DFT results

rhombohedral Cs4ZnSb2 (cesium zinc antimonide) (R-3m, no. 166) | DFT-PBEsol | V/N 51 Å^3/atom
monoclinic InAl2P2Sb (Cm, no. 8) | DFT-PBEsol | V/N 25 Å^3/atom
monoclinic Cd4Zn2SeS3Te2 (C2, no. 5) | hybrid DFT (HSE06) | V/N 27 Å^3/atom
tetragonal Ta5Mo intermetallic (P4/mmm, no. 123) | PET-MAD-S 1.6 (machine-learned potential) | V/N 18 Å^3/atom
orthorhombic ordered Ba0.75Ca0.25Te (Cmmm, no. 65), +2% biaxial strain in the (001) plane | DFT (r2SCAN) | V/N 42 Å^3/atom
trigonal ZnCd2Hg3Te6 (zinc cadmium mercury telluride) (P3m1, no. 156) | DFT-PBEsol | V/N 33 Å^3/atom
Cu2NiCo (P4/mmm) | DFT-PBEsol | V/N 11 Å^3/atom
orthorhombic LaCuAlGa2 intermetallic (Fmm2, no. 42) | DFT-PBEsol | V/N 19 Å^3/atom
monoclinic Rb2NaInBr4 (rubidium sodium indium bromide) (P2/m, no. 10) | SevenNet-l3i5 (machine-learned potential) | V/N 38 Å^3/atom
monoclinic Pt4Ag intermetallic (C2/m, no. 12) | DFT (r2SCAN) | V/N 16 Å^3/atom
tetragonal Ti3Ir2Pt intermetallic (P4/mmm, no. 123), +1.2% biaxial strain in the (001) plane | mBEEF | V/N 15 Å^3/atom
hexagonal YSH (P6_3/mmc, no. 194) | DFT (r2SCAN) | V/N 15 Å^3/atom
hexagonal Zr4AsO2S (P-6m2, no. 187) | MACE-MPA-0 (machine-learned potential) | V/N 16 Å^3/atom
hexagonal LaPtP (lanthanum platinum phosphide) (P-6m2, no. 187) | DFT-PBEsol | V/N 21 Å^3/atom
monoclinic Sn2PtS3Se3 (Cm, no. 8), -1% biaxial strain in the (001) plane | r²SCAN+rVV10 | V/N 23 Å^3/atom
tetragonal HfZr2PbO8 (hafnium zirconium lead oxide) (I-42m, no. 121), at 5 GPa | SevenNet-l3i5 (machine-learned potential) | V/N 12 Å^3/atom
tetragonal Hf3TaPd2 intermetallic (P4mm, no. 99) | r²SCAN+rVV10 | V/N 19 Å^3/atom
CrB4 (Immm), +0.8% uniaxial strain along [100] | DFT (LDA) | V/N 7 Å^3/atom; vs expt.: unstrained CrB4 (Immm): volume = 7.48 Å³/atom (293 K, diffraction)
cubic CaMgGa2 intermetallic (Fm-3m, no. 225) | SevenNet-l3i5 (machine-learned potential) | V/N 21 Å^3/atom
Li2CuAs (P63/mmc) | PET-OMat-S (machine-learned potential) | V/N 15 Å^3/atom
tetragonal RbYF4 (rubidium yttrium fluoride) (P4/mmm, no. 123) | DFT (r2SCAN) | V/N 16 Å^3/atom
tetragonal Pd3Sn intermetallic (I4/mmm, no. 139) | r²SCAN+rVV10 | V/N 16 Å^3/atom; vs expt.: Pd3Sn (Pm-3m): volume = 15.71 Å³/atom (diffraction)
orthorhombic InGa3AsBi3 (Amm2, no. 38), +0.5% biaxial strain in the (001) plane | r²SCAN+rVV10 | V/N 31 Å^3/atom
In2AlN3 (P3m1), at 10 GPa | DFT (r2SCAN) | V/N 13 Å^3/atom
trigonal Nb3Se2Te4 (P3m1, no. 156) | optB88-vdW | V/N 27 Å^3/atom
B-type scandium oxide (C2/m, no. 12), +0.75% uniaxial strain along [001] | PET-OMAD-S (machine-learned potential) | V/N 11 Å^3/atom; vs expt.: unstrained Sc2O3 (Ia-3): volume = 11.80 Å³/atom (diffraction)
tetragonal TaCu2Zn3 intermetallic (P4/mmm, no. 123) | PET-OMat-S (machine-learned potential) | V/N 14 Å^3/atom
hexagonal Ni2Te (nickel telluride) (P6_3/mmc, no. 194) | DFT-PBEsol | V/N 15 Å^3/atom
monoclinic Mg6IrRh2Cu3 intermetallic (C2/m, no. 12), at 3 GPa | DFT-PBEsol | V/N 14 Å^3/atom
hexagonal LuVN2 (lutetium vanadium nitride) (P6_3/mmc, no. 194) | DFT (r2SCAN) | V/N 11 Å^3/atom
tetragonal MnCuZn6 intermetallic (P4/mmm, no. 123), +2% biaxial strain in the (001) plane | DFT-PBEsol | V/N 13 Å^3/atom
monoclinic AgGaP2S6 (C2, no. 5) | rVV10 | V/N 21 Å^3/atom